{"compound": "Fe2MnSi3", "space_group": "Cmmm", "method": "PET-OMat-S (machine-learned potential)", "atomic volume [Å³/atom]": 13.3}
{"compound": "Cs3MoO3F3", "space_group": "R3", "method": "GGA-PBEsol", "atomic volume [Å³/atom]": 21.0}
{"compound": "CuPtZr4", "space_group": "I422", "system": "(100) in-plane biaxial strain of -2%", "method": "GGA-PBEsol", "atomic volume [Å³/atom]": 18.7}
{"compound": "double perovskite YBa2SbO6", "method": "SCAN+rVV10", "atomic volume [Å³/atom]": 14.8}
{"compound": "ilmenite-type SnCdO3", "method": "r2SCAN+D3(BJ)-ATM", "atomic volume [Å³/atom]": 12.9}
{"compound": "SnO2", "space_group": "Fd-3m", "method": "r²SCAN", "atomic volume [Å³/atom]": 14.9, "observed": "SnO2 (P42/mnm): volume 11.97 Å³/atom (diffraction)"}
{"compound": "Al3Ir6Y2B", "space_group": "P-6m2", "method": "MACE-MPA-0 (machine-learned potential)", "atomic volume [Å³/atom]": 16.6}
{"compound": "PtNi3Nb8", "space_group": "C2/m", "method": "GGA-PBEsol", "atomic volume [Å³/atom]": 15.5}
{"compound": "NiCo2Fe5", "space_group": "I4/mmm", "system": "(001) in-plane biaxial strain of -2%", "method": "GGA-PBEsol", "atomic volume [Å³/atom]": 10.9}
{"compound": "Cr2MoNbC2", "space_group": "Pm", "method": "SevenNet-l3i5 (machine-learned potential)", "atomic volume [Å³/atom]": 11.8}
{"compound": "Mo6TaZr", "space_group": "Amm2", "method": "HSEsol", "atomic volume [Å³/atom]": 16.0}
{"compound": "SnCoCuSe4", "space_group": "Imma", "system": "(001) in-plane biaxial strain of +2%", "method": "HSE", "atomic volume [Å³/atom]": 21.3}
{"compound": "Ta4Rh4As3P", "space_group": "Pm", "method": "PET-OMat-S (machine-learned potential)", "atomic volume [Å³/atom]": 15.3}
{"compound": "C17H22B10", "space_group": "P-1", "system": "at p = 6 GPa", "method": "PET-OMat-S+D3(BJ) (machine-learned potential)", "atomic volume [Å³/atom]": 7.3, "observed": "C17H22B10 (P-1) at ambient pressure: volume 9.63 Å³/atom (293 K, diffraction)"}
{"compound": "Al6InP7", "space_group": "R3m", "system": "+1% [11-20] uniaxial strain", "method": "GGA-PBEsol", "atomic volume [Å³/atom]": 21.2}
{"compound": "Al4Ag2PtIr", "space_group": "P4mm", "system": "+1.5% [100] uniaxial strain", "method": "r²SCAN", "atomic volume [Å³/atom]": 15.2}
{"compound": "face-centered cubic Xe", "method": "r2SCAN+D3(BJ)", "atomic volume [Å³/atom]": 61.2}
{"compound": "NiLa", "space_group": "Cmcm", "system": "(001) in-plane biaxial strain of +2%", "method": "GGA-PBEsol", "atomic volume [Å³/atom]": 22.0}
{"compound": "Mo2Sr2CP2", "space_group": "C2/m", "method": "GGA-PBEsol", "atomic volume [Å³/atom]": 19.5}
{"compound": "Ce2N2Cl5", "space_group": "Cmmm", "method": "GGA-PBEsol", "atomic volume [Å³/atom]": 26.0}
{"compound": "Zr3TiO8", "space_group": "P-43m", "method": "MACE-MPA-0 (machine-learned potential)", "atomic volume [Å³/atom]": 11.3}
{"compound": "YSc2InN", "space_group": "P4/mmm", "method": "OFR2", "atomic volume [Å³/atom]": 18.9}
{"compound": "Ta6Ti2Zr", "space_group": "C2/m", "method": "r²SCAN", "atomic volume [Å³/atom]": 18.3}
{"compound": "ZrPo", "space_group": "P6_3/mmc", "method": "HSE", "atomic volume [Å³/atom]": 25.9, "observed": "volume 24.30 Å³/atom (diffraction)"}
{"compound": "Ni2CrMg5O8", "space_group": "P4/mmm", "method": "r2SCAN+rVV10", "atomic volume [Å³/atom]": 9.3}
{"compound": "C2H6S6", "space_group": "P2_1/c", "method": "r2SCAN+D3(BJ)", "atomic volume [Å³/atom]": 16.5}
{"compound": "Ag2CaSi2", "space_group": "I4/mmm", "system": "(100) in-plane biaxial strain of +2.4%", "method": "SevenNet-0 (machine-learned potential)", "atomic volume [Å³/atom]": 20.0}
{"compound": "CO2", "space_group": "Cmce", "method": "r2SCAN+rVV10", "atomic volume [Å³/atom]": 13.1, "observed": "CO2 (Pa-3): volume 14.82 Å³/atom (150 K, diffraction)"}
{"compound": "InAl2NAsP", "space_group": "Pm", "method": "SevenNet-0 (machine-learned potential)", "atomic volume [Å³/atom]": 19.8}
{"compound": "ZrVS2Se2", "space_group": "P-3m1", "system": "+1% biaxial strain in the (0001) plane", "method": "rev-vdW-DF2", "atomic volume [Å³/atom]": 21.5}
{"compound": "Nb5CN4", "space_group": "R-3m", "system": "at p = 3 GPa", "method": "GGA-PBEsol", "atomic volume [Å³/atom]": 10.5}
{"compound": "SnCdTe2", "space_group": "P-4m2", "method": "GGA-PBEsol", "atomic volume [Å³/atom]": 38.8}